Computed values

K2NiF4-type dipotassium manganese tetrafluoride, under uniaxial strain of +0.75% in the [110] direction by PBEsol+U → net spin moment 0.00 μB/atom
WMoSe4 (space group P-3m1), biaxial ε∥ = +0.5%, (0001) plane by PBE+D3(BJ) → electron effective mass m* 0.54 m₀
skutterudite cobalt triantimonide, +1.5% strain along [111], no Poisson relaxation by PBE → strain energy 2.398 meV/atom, tension-positive uniaxial stress 2.191 GPa
Cd4HfSnO8 (space group P2/m) by SCAN (remark: doubtful: it includes the strain energy of another functional's geometry) → formation energy per atom -1.97 eV per atom
copper cobaltite spinel, biaxial ε∥ = +1.6%, (001) plane by PBE → density 6.033 g/cm³, nearest-neighbor distance averaged over all atoms 1.923 Å, shortest O–neighbor distance in the first coordination shell 1.914 Å, maximum distance from O to its first-shell neighbors 1.978 Å, ε⊥ (normal to the (001) plane) -2.366 %
WMoO4 (space group P-6m2), -3% biaxial strain in the (0001) plane by GW (G₀W₀@PBE) → calculated direct gap Eg,dir 2.336 eV
La4BiSb (space group Cmcm) by PBE → density 7.281 g/cm³, nearest-neighbor distance averaged over all atoms 3.349 Å, lattice constant a 6.625 Å, lattice parameter b 18.41 Å, c-axis length 6.628 Å
Sn7Se6Te (space group C2/m) by LDA → Hill-averaged shear modulus GH 32.68 GPa, Young's modulus E in the Hill approximation 82.36 GPa, polycrystalline Poisson's ratio ν (Hill average) 0.260, speed of sound (longitudinal, polycrystalline) 3.953 km s⁻¹, transverse sound velocity vt of the polycrystalline aggregate 2.250 km s⁻¹, θD from elastic constants 250.3 K
zinc-blende ZnS, +2.4% equibiaxial strain in (001), other strain components zero by LDA → electron effective mass m* 0.16 m₀; vs measured: unstrained ZnS (cubic, F-43m): electron mass = 0.34 m_e
rock-salt ScSb (space group Fm-3m) by LDA → K0 77 GPa; vs measured: bulk modulus = 58 GPa
hafnium titanate (HfTiO4) (space group P2_1), under uniaxial strain of +1% in the [100] direction by PBE → lattice constant a 5.056 Å, lattice parameter b 5.046 Å, c-axis length 5.187 Å, density 7.400 g/cm³, nearest-neighbor distance averaged over all atoms 1.993 Å, shortest Ti–neighbor distance in the first coordination shell 1.872 Å; vs measured: unstrained HfTiO4 (Pbcn): density = 7.21 g/cm³
Na2BaFe4F12 (space group Cm) by PBE+U → formation energy per atom -2.92 eV per atom
zirconium titanate (ZrTiO4) (space group Cmmm), +1.5% strain along [001], no Poisson relaxation by PBE (remark: without LO-TO splitting) → highest phonon wavenumber at q = 0 (without LO–TO splitting) 747 cm⁻¹; vs measured: unstrained ZrTiO4 (alloy, Pbcn): highest zone-centre phonon = 799 cm⁻¹ (Raman spectroscopy)
HfWO5 (space group Pmc21) by r2SCAN (remark: doubtful) → hole effective mass mh* harmonically averaged over directions 5.409 m₀
dolomite-type BaB2TiO6 by r2SCAN0 → calculated bandgap 5.38 eV
GeSi2N4 (space group P2_1/m), under uniaxial strain of +1.6% in the [001] direction by PBE0@PBE → calculated bandgap 5.59 eV
MgZn3S3Se (space group R3m), under uniaxial strain of +1.5% in the [1-100] direction by PBE+D3(BJ) → electron effective mass m* 0.17 m₀
O3-NaScO2 (space group R-3m), -1.2% uniaxial strain along [0001] by PET-MAD-S 1.6+D3(BJ) (machine-learned potential) → strain energy 0.838 meV/atom, tension-positive uniaxial stress -2.006 GPa
Ni3Cu (space group I4/mmm), under uniaxial strain of +1.5% in the [110] direction by PBE → net spin moment 0.39 μB/atom
hcp elemental tin (space group P6_3/mmc), P = 3 GPa by BLYP (remark: without LO-TO splitting) → highest phonon wavenumber at q = 0 (without LO–TO splitting) 96 cm⁻¹; vs measured: Sn (β-Sn, I41/amd): highest zone-centre phonon = 126.6 cm⁻¹ (Γ5 mode, zero-pressure value of fit to pressure data, Raman spectroscopy)
FeAu3 (space group Pm-3m) by WC (remark: not the ground state; without LO-TO splitting) → highest phonon wavenumber at q = 0 (without LO–TO splitting) 187 cm⁻¹
GaAl4As5 (space group Cm) by HSE06@PBE → calculated direct gap Eg,dir 2.393 eV
CdZnS2 (space group R3m) by MACE-MPA-0 (machine-learned potential) → volume per atom 23.1 Å³ per atom
ZrGe3O8 (space group C222), biaxial ε∥ = -3%, (100) plane by PBEsol → volume per atom 11.1 Å³ per atom